DFT results

PBE gives NaF2H in R-3m a volume of 13 Å³/atom. In the lab, it shows a volume of 11.98 Å³/atom (diffraction).
PBE predicts that a 2D slab of Mn2SbPSe6 (remark: not the ground state) has a net moment of 0.8 μB/atom.
CHGNet 0.3.0 (machine-learned potential) gives α-germanium(IV) nitride ((11-20) plane strained biaxially by -1.5%) an energy relative to the unstrained cell of 3.627 meV/atom and a mean in-plane stress, positive in tension of -3.112 GPa.
PBEsol predicts that Cu4NH in P-43m, No. 215 has an energy of formation of 0.3 eV/atom.
optB88-vdW predicts that GeSi2O6 in C222, No. 21 (uniaxial strain ε = +2% along [100]) has an energy relative to the unstrained cell of 1.990 meV/atom and a uniaxial stress, positive in tension of 2.201 GPa.
HSE06 gives Pb3SnSe4 in P4/mmm, No. 123 (ε = +2.4% along [110], all other strain components zero) a computed band gap of 0.4 eV.
PBEsol+D3(BJ) predicts that SrGa2Al2 in Imm2, No. 44 has a density of states within about 0.2 eV of the Fermi level of 0.231 states/eV per atom.
r2SCAN gives Pt4S3Se3Te2 in Pm, No. 6 a density of states within about 0.4 eV of the Fermi level of 0.187 states/eV per atom.
PBE predicts that CuScF4 in R-3m, No. 166 has a lattice constant a of 3.738 Å, a lattice constant c of 18.27 Å, a density of 4.159 g/cm³ and a mean distance to the nearest neighbour of 2.151 Å.
r2SCAN gives MoVS4 in P-6m2 a density of states within about 0.2 eV of the Fermi level of 0.115 states/eV per atom, a spin polarisation near the Fermi level of -48.05 % and a largest spin moment on one atom of 0.921 μB.
HSE06 gives lead nickel tungstate (Pb2NiWO6) in Fm-3m, No. 225 (uniaxial strain ε = +2% along [001]) a net moment of 0.2 μB/atom.
SevenNet-l3i5 (machine-learned potential) gives HfSn2GeO8 in Pm, No. 6 an energy of formation of -2.0 eV/atom.
LDA gives Sn5C4Ge in R3m (-0.75% biaxial strain in the (0001) plane) a computed band gap of 0.0 eV.
PBEsol predicts that Mg3ZnS4 in C2/m, No. 12 ((010) plane strained biaxially by +2.4%) has a mean electron mass of 0.34 m_e.
r2SCAN gives a sheet of HfPtSe4 an electron affinity of 4.9 eV.
SevenNet-0 (machine-learned potential) gives strontium nitride chloride (Sr2NCl) in R-3m, No. 166 an energy of formation of -1.5 eV/atom.